Computed values

At the RPA@r²SCAN level, CoNiP (No. 129) shows a formation energy of -0.41 eV/atom.
At the HSE level, Sr2ZrAlO6 (No. 225) (remark: doubtful: it includes the strain energy of another functional's geometry) shows a formation energy of -2.95 eV/atom.
At the MS1 level, NbSiAs (No. 129) shows a formation energy of -0.56 eV/atom.
According to HSEsol, CASN (No. 4) has a transverse speed of sound in a polycrystal of 5.557 km/s and an elastic Debye temperature of 816.0 K.
At the GGA-PBEsol level, magnesium hexafluorostannate (No. 225) (at a pressure of 8 GPa) shows a calculated band gap of 5.56 eV.
According to GGA-PBEsol, In3AsSb2 (No. 119) (remark: without LO-TO splitting) has a highest zone-center phonon frequency of 194 cm-1.
In the lab, ZrS3 (P21/m) shows a smallest direct gap of 2.57 eV (ZrSe3 type, single crystal, E perpendicular to b, optical absorption). According to DFT-LDA, zirconium trisulfide (No. 11) has a calculated smallest direct gap of 1.075 eV.
According to rVV10, PtSnSeS2 (No. 12) ((010) biaxial strain, ε∥ = -2.25%, ε⊥ = 0) has a lowest optical phonon at the zone centre (negative if imaginary) of 26.85 cm⁻¹.
Experiment gives Cs2Pd3Se4 (monoclinic, Cs2Pd3S4 type, C2/m) a static permittivity of 8 (approximate value). At the r²SCAN level, Cs2Pd3Se4 (No. 69) shows a static dielectric constant of 9.5.
According to GGA-PBEsol, Li3PS3 (R3m) has an elastic constant C33 of 47.00 GPa, an elastic constant C44 of 11.00 GPa, a Poisson's ratio (Hill average) of 0.353, a longitudinal speed of sound in a polycrystal of 4.862 km/s, a transverse speed of sound in a polycrystal of 2.319 km/s and an elastic Debye temperature of 297.6 K.
At the GGA-PBEsol level, Al4NP2As (No. 115) shows a shear modulus (Hill average) of 48.82 GPa, a Young's modulus (Hill average) of 125.5 GPa, an elastic constant C11 of 178.9 GPa, an elastic constant C12 of 55.65 GPa and an elastic constant C13 of 75.38 GPa.
At the r²SCAN level, PdAl2 (No. 225) shows a density of states within about 0.2 eV of the Fermi level of 0.371 states/eV per atom, a mean Fermi velocity of 10.96 10⁵ m/s, a shear modulus (Hill average) of 38.41 GPa, a Young's modulus (Hill average) of 104.3 GPa, an elastic constant C11 of 164.9 GPa and an elastic constant C12 of 100.0 GPa.
At the GGA-PBEsol level, Li4AgAu3Se4 (C2/m) (on the lattice of Li4AgAu3S4) shows a lowest optical phonon at the zone centre (negative if imaginary) of -38.98 cm⁻¹.
At the r²SCAN level, RbKAg2Te2 (No. 164) shows a hole mass (harmonic mean over directions) of 0.182 m_e.
According to r²SCAN, BaRhAsO6 (No. 149) has a formation energy of -1.62 eV/atom.
According to r²SCAN+D3(BJ), Bi3SbS4Br4 (No. 1) ((100) biaxial strain, ε∥ = +2.4%, ε⊥ = 0) has an energy relative to the unstrained cell of 5.842 meV/atom and a mean in-plane stress, positive in tension of 1.271 GPa.
At the WC level, silver tetraiodozincate (No. 111) shows a calculated smallest direct gap of 1.832 eV.
According to PBEsol+D3, Ga2BP3 (No. 36) has a hole mass (harmonic mean over directions) of 0.291 m_e and an energy of mixing from GaP and BP in the P63mc structure of 73.58 meV/atom.
According to GGA-PBEsol, Mg5CdTe6 (No. 157) has a volume of 33.5 Å³/atom.
At the PBEsol+U level, Zr3MnO (Pm-3m) (remark: doubtful) shows a bulk modulus of 134 GPa.
At the HSE level, CdPbF6 (No. 148) (lattice parameters set to ZnPbF6 values) shows a calculated smallest direct gap of 4.402 eV.
According to HSE06+BSE, RbPbIrH6 (No. 156) (lattice parameters set to CsPbIrH6 values) has a binding energy of the lowest direct exciton of 0.647 eV and an energy of the lowest bright exciton of 2.641 eV.
When Co4N (Pm-3m) is measured, the ordered moment is 1.43 μB (film, for Co, 300 K, XMCD). At the GGA-PBEsol level, antiperovskite tetracobalt nitride shows a density of states within about 0.2 eV of the Fermi level of 1.323 states/eV per atom, a spin polarisation near the Fermi level of -78.96 % and a largest spin moment on one atom of 1.926 μB.
At the GGA-PBEsol level, BaCaAg2As2 (No. 164) (-1% biaxial strain parallel to (11-20)) (remark: without LO-TO splitting) shows a highest zone-center phonon frequency of 202 cm-1.